Computed values

1. LaGe2NbO8 in I-4m2, no. 119: HSEsol calculated bandgap energy 3.97 eV
2. In3AlGa2N6 in P31m: PBE calculated bandgap energy 0.59 eV
3. titanium monosilicide in Cmmm, no. 65, (0 1 0) facet, t_film = 18.8 Å: AM05 calculated bandgap energy 0.00 eV [experiment: bulk TiSi (Pnma): band gap = 0 eV (metallic, no gap)]
4. Mg2AsI in R3m, no. 160, (11-20) facet, t_film = 6.6 Å: HSE06 (remark: doubtful: the cell's symmetry or starting geometry may have kept it from a lower structure) calculated bandgap energy 2.00 eV
5. monoclinic aluminium niobate, (1 0 0) facet, t_film = 5.8 Å: HSE06@PBE calculated bandgap energy 5.80 eV
6. Sc2TaNbRu4Si4 in Pm: r²SCAN+rVV10 calculated bandgap energy 0.00 eV
7. rock-salt silver(I) chloride in Fm-3m, no. 225: r²SCAN+rVV10 calculated bandgap energy 1.37 eV [experiment: band gap = 3.25 eV]
8. KIn2Ga2 in I4/mmm, no. 139, (1 0 0) facet, t_film = 9.2 Å: PBEsol calculated bandgap energy 0.00 eV
9. BaNCSCl in P2_1/m, no. 11, (0 1 0) facet, t_film = 6.9 Å: PBE0@PBE calculated bandgap energy 5.69 eV
10. K4ZnAs2 in R-3m, no. 166, (11-20) facet, t_film = 8.5 Å: PBE0@PBE calculated bandgap energy 1.48 eV
11. GaAl2P2As in Imm2, no. 44: HSE06@PBE calculated bandgap energy 2.11 eV
12. In2S3 in R-3c, (0001) surface, 8.7 Å film: HSE06@PBE calculated bandgap energy 2.71 eV [experiment: bulk In2S3 (β, I41/amd): band gap = 2.0 eV]
13. rock-salt PbSe in Fm-3m: PBE0 calculated bandgap energy 1.51 eV [experiment: band gap = 0.26 eV (halite, 298 K)]
14. TiTaSiGe in Cm, no. 8, (0 1 0) facet, t_film = 7.1 Å: PBE calculated bandgap energy 0.00 eV
15. Rb2SnO2 in P212121, (100) surface, 5.9 Å film: r²SCAN+D3(BJ) calculated bandgap energy 2.32 eV
16. MnFeB8 in P2/m, no. 10, (1 1 0) facet, t_film = 10.0 Å: PBE (remark: doubtful) calculated bandgap energy 0.00 eV